Calculated properties

orthorhombic SnGeO<sub>4</sub> in Cmmm by LDA → theoretical electronic band gap 0.92 eV
AgIn in C2/m by r²SCAN → theoretical electronic band gap 0.00 eV
orthorhombic WTa<sub>3</sub>N<sub>4</sub> in Imm2, -1% biaxial strain in the (010) plane by LAK → theoretical electronic band gap 0.00 eV
tetragonal NbZrCN in P4/mmm, +0.5% biaxial strain in the (001) plane by PBEsol → theoretical electronic band gap 0.00 eV
chalcopyrite AlCuS<sub>2</sub>, +4.5% uniaxial strain along [100], other dimensions held by PBE+D3(BJ) → theoretical electronic band gap 1.26 eV [observed: unstrained AlCuS2 (chalcopyrite, I-42d): band gap = 3.49 eV]
orthorhombic PbCs<sub>2</sub>O<sub>3</sub> in Cmcm, +3% biaxial strain in the (001) plane by HSE06@PBE → theoretical electronic band gap 2.77 eV
rhombohedral MgSiN<sub>2</sub> in R3m, +1.5% biaxial strain in the (0001) plane by HSE06@PBE → theoretical electronic band gap 2.66 eV [observed: unstrained MgSiN2 (wurtzite-type superstructure, orthorhombic, Pna21): band gap = 5.6 eV (powder, X-ray absorption and emission spectroscopy)]
GeSb2STe3, sheet by HSE06 → theoretical electronic band gap 0.51 eV
tetragonal NbAlO<sub>4</sub> in P-4m2, at 10 GPa by HSE06@PBE → theoretical electronic band gap 4.42 eV
rhombohedral SnSi<sub>3</sub>O<sub>8</sub> in R3m, on the lattice of GeSi3O8 by HSE06@PBE → theoretical electronic band gap 5.78 eV
monoclinic Sn<sub>4</sub>Se<sub>5</sub>S<sub>3</sub> in Cm, +1% uniaxial strain along [100], other dimensions held by HSE06@PBE → theoretical electronic band gap 1.03 eV
rhombohedral B<sub>6</sub>N<sub>5</sub>As in R32, at 3 GPa by HSE06@PBE → theoretical electronic band gap 2.32 eV
MgZnSiGeO6 in R3, +1% uniaxial strain along [0001] by PBE → theoretical electronic band gap 3.34 eV
orthorhombic Ti<sub>2</sub>ZrBa<sub>3</sub>O<sub>9</sub> in Pmm2 by HSE06 → theoretical electronic band gap 3.63 eV
trigonal Zn<sub>2</sub>CdS<sub>3</sub> in P3m1, -1.2% biaxial strain in the (0001) plane by PBE0 → theoretical electronic band gap 3.11 eV
trigonal Al<sub>2</sub>InAs<sub>3</sub> in P3m1, -2% biaxial strain in the (0001) plane by PBEsol → theoretical electronic band gap 0.80 eV
natrite (Na<sub>2</sub>CO<sub>3</sub>), +2% biaxial strain in the (010) plane by HSE06@PBE → theoretical electronic band gap 5.49 eV
tetragonal TlAsSi<sub>2</sub>N<sub>4</sub> in I-4, at 4 GPa by LDA → theoretical electronic band gap 0.00 eV
rhombohedral InScGa<sub>2</sub>O<sub>6</sub> in R3, -3% biaxial strain in the (0001) plane, other dimensions held by LDA → theoretical electronic band gap 3.22 eV
HgZnSe2 in P3m1, on the lattice of HgZnS2 by PBE+D3 → theoretical electronic band gap 0.00 eV
Ba2VTaO6 in P4/mmm by PBE → theoretical electronic band gap 0.00 eV
trigonal AlInNSb in P3m1, +1.5% shear strain between [11-20] and [1-100] by PBEsol → theoretical electronic band gap 0.00 eV
monoclinic SnSi<sub>3</sub>Ge<sub>4</sub> in Cm, +1.6% biaxial strain in the (001) plane by PBE → theoretical electronic band gap 0.00 eV
monoclinic GaB<sub>2</sub>N<sub>2</sub>P in Cm, at 5 GPa by HSE06@PBE → theoretical electronic band gap 1.94 eV
2H-SiC in P63mc, -2% biaxial strain in the (11-20) plane by GW (G0W0@PBE) → theoretical electronic band gap 3.02 eV [observed: unstrained SiC (2H, P63mc): band gap = 3.2 eV]
In5GaAl2N8 in Cm by PBEsol → theoretical electronic band gap 0.53 eV
BaSrHfTiO6 in Pmmm by PBE0+D3(BJ) → theoretical electronic band gap 4.70 eV
tetragonal Ni<sub>2</sub>La<sub>2</sub>Mg in P4/mbm by PBE → theoretical electronic band gap 0.00 eV
LiNbO3-type FeInO<sub>3</sub> by r²SCAN (remark: not the ground state) → theoretical electronic band gap 1.07 eV
rhombohedral SnZnFe<sub>4</sub>W<sub>2</sub> in R-3m, spins alternating (10-10) planes by PBE → theoretical electronic band gap 0.00 eV
tetragonal ScYN<sub>2</sub> in P4/mmm, -4.5% uniaxial strain along [100], other dimensions held by HSE06 (remark: doubtful: the step to a band edge, which was taken from another method's bands, may not hold here) → theoretical electronic band gap 0.68 eV
rhombohedral NaAgBr<sub>2</sub> in R-3m by HSE06@PBE → theoretical electronic band gap 3.45 eV